Q: What does PBEsol give for GaAuZr2 (space group Cmmm)?
A: The density of states within about 0.2 eV of the Fermi level is 0.814 states/eV per atom, the mean Fermi velocity is 4.339 10⁵ m/s, the shear modulus (Hill average) is 45.59 GPa, the Young's modulus (Hill average) is 122.7 GPa, the Drude plasma energy (mean over directions) is 5.107 eV and the resistivity times mean free path, ρλ (mean over directions) is 10.21 10⁻¹⁶ Ω m².

Q: What does PBEsol give for Al3Pd2RhZr3 (space group P-62m)?
A: The computed band gap is 0.00 eV.

Task: estimate the PBEsol result for InCuAgY (space group F-43m) (on the lattice of ScAgCuIn).
Answer: resistivity at 300 K 13.7 μΩ cm

Task: estimate the HSEsol result for V2PbO6 (space group C2/m).
Answer: lowest optical phonon at the zone centre (negative if imaginary) 53.48 cm⁻¹

Q: What does HSE06 give for wurtzite GaP (-0.8% uniaxial strain along [11-20])?
A: The computed smallest direct gap is 2.222 eV.
Experimentally, GaP (P63mc) has a band gap of 2.19 eV (nanostructure, film, 10 K, photoluminescence excitation).

Task: estimate the PET-OMat-S (machine-learned potential) result for InAgSSe (space group I212121).
Answer: energy of formation -0.43 eV per atom

Task: estimate the SCAN+rVV10 result for Al2AgPtTi2 (space group P-6m2).
Answer: energy of formation -0.71 eV per atom

Task: estimate the SCAN+rVV10 result for InHg2AgSe4 (space group I-42m) (-3% biaxial strain in the (001) plane).
Answer: energy relative to the unstrained cell 6.685 meV/atom and mean in-plane stress, positive in tension -1.272 GPa

Q: What does HLE17 give for AgBGeO4 (space group I-4) (remark: doubtful)?
A: The hole mass (harmonic mean over directions) is 2.684 m_e.

Task: estimate the PBEsol result for AgRuLu2C (space group P4/mmm).
Answer: volume 17.5 Å³ per atom

Q: What does SCAN give for AlIn2BSb4 (space group Amm2) (remark: doubtful: it includes the strain energy of another functional's geometry)?
A: The energy of formation is 0.12 eV per atom.

Q: What does HISS give for OsIn3 (space group P42/mnm)?
A: The computed band gap is 0.86 eV.

Task: estimate the OFR2 result for GaNiPdTi (space group F-43m).
Answer: energy of formation -0.57 eV per atom

Q: What does PET-OMat-S (machine-learned potential) give for Hf2CuIn (space group P4/mmm) (remark: without LO-TO splitting)?
A: The top optical phonon is 156 cm⁻¹.

Q: What does HISS give for ZnCuPdLa (space group R3m) (-1.2% biaxial strain in the (11-20) plane)?
A: The volume is 20.2 Å³ per atom.

Task: estimate the PBEsol result for Zr3MgC (space group Pm-3m).
Answer: volume 18.9 Å³ per atom